Calculated properties

Calculations on BeZnSe2 (R3m) (+1% biaxial strain in the (0001) plane) with DFT-PBEsol yield a hole mass (harmonic mean over directions) of 0.327 m_e, an energy relative to the unstrained cell of 1.635 meV/atom and a mean in-plane stress, positive in tension of 1.410 GPa.
Calculations on θ-tantalum nitride ([0001] axis strained by +4.5%, remaining dimensions unchanged) with DFT (LDA) yield a density of states within about 0.2 eV of the Fermi level of 0.035 states/eV per atom, an energy relative to the unstrained cell of 54.10 meV/atom and a uniaxial stress, positive in tension of 35.71 GPa.
Calculations on pyrite-type nickel diarsenide with DFT-PBEsol (remark: without LO-TO splitting) yield a highest zone-center phonon frequency of 281 cm-1.
With DFT-PBEsol, we obtain for half-Heusler TiNiSi ([001] axis strained uniaxially by -1.2%) a lowest optical phonon at the zone centre (negative if imaginary) of 307.6 cm⁻¹, a mean lattice thermal conductivity at 300 K of 37.06 W/(m K), a lattice thermal conductivity across the c axis at 300 K of 36.64 W/(m K), a lattice thermal conductivity along the c axis at 300 K of 37.91 W/(m K) and a mean lattice thermal conductivity at 300 K with a single isotope of each element of 42.26 W/(m K).
Calculations on monteponite (cadmium oxide) with DFT-PBEsol yield a density of states within about 0.2 eV of the Fermi level of 0.046 states/eV per atom, a shear modulus (Hill average) of 49.11 GPa, a Young's modulus (Hill average) of 132.5 GPa, an elastic constant C11 of 218.2 GPa, an elastic constant C12 of 110.4 GPa and an elastic constant C44 of 46.14 GPa.
Calculations on B2 YRh with optB88-vdW (remark: doubtful) yield a density of states within about 0.2 eV of the Fermi level of 0.374 states/eV per atom and a mean Fermi velocity of 3.489 10⁵ m/s.
With PET-OMAD-S (machine-learned potential), we obtain for trigonal CaCd2As2 (P-3m1) a volume of 23.5 Å³/atom. Experimentally, CaCd2As2 (P-3m1) has a volume of 23.99 Å³/atom (diffraction).
With PET-OMat-S+D3(BJ) (machine-learned potential), we obtain for rhombohedral Cu2InGaO4 (R-3m) (remark: doubtful) a mean lattice thermal conductivity at 300 K of 10.85 W/(m K), a lattice thermal conductivity across the c axis at 300 K of 9.127 W/(m K), a lattice thermal conductivity along the c axis at 300 K of 14.29 W/(m K) and a mean lattice thermal conductivity at 300 K with a single isotope of each element of 10.96 W/(m K).
Calculations on trigonal Zr2HfC3 (P-3m1) with DFT-PBEsol yield a resistivity from phonons at 300 K (in the basal plane) of 15.91 μΩ cm, a resistivity from phonons at 300 K (along c) of 15.48 μΩ cm, an electron-phonon coupling constant λ of 0.175 and an electrons' mean free path at 300 K of 22.27 nm.
With DFT-PBEsol, we obtain for cubic LiAg3Cl4 (Pm-3m) a bulk modulus of 52 GPa.
With DFT (LDA), we obtain for tetragonal MgCdO2 (P4/mmm) (remark: doubtful: it includes the strain energy of another functional's geometry) an energy of mixing from CdO and MgO in the Fm-3m structure of 115.5 meV/atom.
With modified Tersoff (force field), we obtain for hexagonal diamond silicon (P63/mmc) ([11-20] axis strained uniaxially by +1.6%) a volume of 20.2 Å³/atom. In experiments on unstrained Si (Fd-3m), the volume is 20.02 Å³/atom (diffraction).